Simulation summary

We ran DFT-HSE06 on tetragonal ZnBe$_3$Te$_4$ (space group I$\bar{4}$2m) and found that its theoretical E$_g$ (direct) is 2.73 eV and its theoretical band gap with SOC is 2.42 eV.

When the (0001) surface of Pt9Ag17As (space group R3m) is calculated with DFT-PBEsol, the surface formation energy is 1.06 J/m2.

We ran HSE06+TS (on r²SCAN+D4's structures) on GaGeSe (space group R-3m) (scheme: MBD-FI, parts: layers) and found that its exfoliation energy from HSE06 with the Tkatchenko–Scheffler correction is 20.2 meV/Å^2.

When orthorhombic Bi$_3$FeO$_6$ (space group Cmc2$_1$) is calculated with DFT-r2SCAN (remark: without LO-TO splitting), the top zone-centre optical mode is 610 cm-1.

We ran DFT-r2SCAN on MoN2 (space group P-6m2) and found that its electronic part of the relative permittivity at the r²SCAN level is 14.88.

When orthorhombic Mg$_3$TiO$_2$(BO$_3$)$_2$ (space group Pmc2$_1$) is calculated with DFT-HSE06, the theoretical E$_g$ (direct) is 4.17 eV.

When orthorhombic Hf$_6$Zr$_3$N (space group Cmc2$_1$) is calculated with DFT-r2SCAN, the mean atomic volume is 20.8 Å³/atom.

We ran G0W0 from r²SCAN on trigonal Mg$_2$VO$_3$ (space group P$\bar{3}$m1) (start: r²SCAN) and found that its E$_g$ (G0W0/r2SCAN) is 2.88 eV, its smallest same-spin direct gap from G0W0 on top of r²SCAN is 3.14 eV, its spin splitting of the conduction band edge (r2SCAN+G0W0) is 0.00 eV and its spin splitting ΔE$_{VBM}$ (G₀W₀/r²SCAN) is 0.00 eV.

When Bi2Ta3S6 (space group P63/mcm) is calculated with DFT-r2SCAN, the mass per unit volume is 7.68 g cm⁻³, the decomposition energy ΔE$_d$ (compound minus competing phases) is -38 meV/atom, the energy of cohesion is 5.22 eV atom⁻¹ and the electronic density of states at the Fermi level N(E$_F$) is 0.30 per eV per atom.

We ran r²SCAN+rVV10 on the (001) surface of Bi3InTe4 (space group Pm) and found that its surface formation energy is 0.15 J/m2.

We ran DFT-r2SCAN on hexagonal CoRu$_3$ (space group P$\bar{6}$m2) and found that its mass per unit volume is 11.62 g cm⁻³, its decomposition energy ΔE$_d$ (compound minus competing phases) is 108 meV/atom, its energy of cohesion is 5.80 eV atom⁻¹ and its electronic density of states at the Fermi level N(E$_F$) is 0.81 per eV per atom.

We ran DFT-PBEsol on hexagonal Ni$_3$In and found that its ΔH$_f$ is -0.09 eV atom⁻¹. Experimentally, it has a formation enthalpy of -47.1 kJ/mol (at 298 K).

We ran a search for surface states (r²SCAN) on orthorhombic Dy$_2$ScNbO$_7$ (space group Imma) (remark: the crystal distorts in a learned potential; 4f levels left out) and found that its theoretical in-gap extent of unoccupied surface states below the bulk CBM is 0.00 eV, its theoretical extension of filled surface states into the gap from the valence band edge is 0.11 eV and its theoretical portion of the bandgap spanned by surface states is 0.11 eV.

When K2NiF4-type Ba$_2$SnO$_4$ is calculated with DFT-r2SCAN, the hydrogenic donor binding energy is 26.2 meV, the donor Bohr radius is 15.9 Å and the static relative permittivity ε$_r$ screening a point charge is 17.2.

We ran DFT-PBEsol on cubic MnFe$_3$Al$_4$ (space group Im$\bar{3}$m) and found that its mass per unit volume is 5.84 g cm⁻³, its decomposition energy ΔE$_d$ (compound minus competing phases) is 39 meV/atom and its electronic density of states at the Fermi level N(E$_F$) is 0.79 per eV per atom.

When Li2GeTe3 (space group Cmc21) is calculated with r²SCAN+rVV10, the mean atomic volume is 30.1 Å³/atom.